KNbO3 (P4mm), -2.25% uniaxial strain along [110], other dimensions held; hybrid DFT (HSE06); calculated band gap 2.97 eV
BaSi2 (P6/mmm); rSCAN; calculated band gap 0.00 eV; vs measured: BaSi2 (Pnma): band gap = 1.24 eV (diffuse reflectance)
FeCo (P4/mmm, tetragonal), on the lattice of CoPt; DFT (PBEsol); calculated band gap 0.00 eV; vs measured: unstrained FeCo (phase not stated): band gap = 0 eV (metallic, no gap)
SnGe2Te3 (I4/mmm, tetragonal), at 3 GPa; DFT (PBEsol); calculated band gap 0.00 eV
Al2GaN3 (P3m1, trigonal), +1.5% biaxial strain in the (10-10) plane; DFT (PBEsol); calculated band gap 2.68 eV; vs measured: Al2GaN3 (alloy, P63mc): band gap = 4.87 eV (film, optical transmittance and reflectance)
GaCuBaP2 (I-4m2, tetragonal); PBE+D4; calculated band gap 0.00 eV
SnGeS2 (Pmc21, orthorhombic); DFT-LDA; calculated band gap 0.86 eV
TiCuLi2NaSe4 (P-42m, tetragonal), -3% biaxial strain in the (001) plane; GLLB-SC; calculated band gap 2.81 eV
Ga3PAs2 (Pmm2), +3% biaxial strain in the (100) plane, other dimensions held; PBEsol+D3(BJ); calculated band gap 0.28 eV
δ-HAlO2 (Pmn21, orthorhombic); WC; calculated band gap 5.87 eV
NbMnP2 (P-3m1, trigonal); WC; calculated band gap 0.00 eV
AlGaScN3 (P3m1, trigonal), +5.4% shear strain between [1-100] and [11-20]; GW (G0W0@PBE); calculated band gap 2.34 eV
fluorite-type MgF2 (Fm-3m), at 8 GPa; PBE0; calculated band gap 9.92 eV; vs measured: MgF2 (P42/mnm) at ambient pressure: band gap = 12.2 eV
HfSi3O8 (C2, monoclinic), +1.6% uniaxial strain along [001]; HSE06@PBE; calculated band gap 6.76 eV
TiO2 (Pnma), +3% biaxial strain in the (001) plane; GFN1-xTB (tight binding) (remark: doubtful: it relaxed to a cell whose proportions differ from the given one's by over 8%); calculated band gap 2.03 eV; vs measured: unstrained TiO2 (phase not stated): band gap = 3.05 eV (above 800 K)
IrRhO4 (Cmmm, orthorhombic), +0.8% uniaxial strain along [001]; DFT-LDA; calculated band gap 0.00 eV
Ni2Co3Pd5 (Cmmm, orthorhombic); revPBE; calculated band gap 0.00 eV
Ga2TeSe, freestanding sheet; HSE06@PBE; calculated band gap 1.94 eV
monoclinic HfO2, -1% biaxial strain in the (001) plane; DFT (PBE); calculated band gap 4.18 eV; vs measured: unstrained HfO2 (monoclinic, P21/c): band gap = 6.0 eV (approximate)
NiHfSi4 (Amm2, orthorhombic), at 4 GPa; DFT (PBE); calculated band gap 0.00 eV
HInO2 (Pnnm, orthorhombic), on the lattice of HGaO2; HSE06@PBE; calculated band gap 5.24 eV; vs measured: HInO2 (Pmn21): optical gap = 3.7 eV (at an unstated temperature, by diffuse reflectance, on a powder)
rock-salt SrS; DFT (r2SCAN); calculated band gap 2.90 eV; vs measured: band gap = 4.3 eV (face-centred cubic)
Ba2Si3Ge (C2, monoclinic); DFT (r2SCAN); calculated band gap 0.00 eV
Zr5CN4 (I4/m, tetragonal); revTPSS; calculated band gap 0.00 eV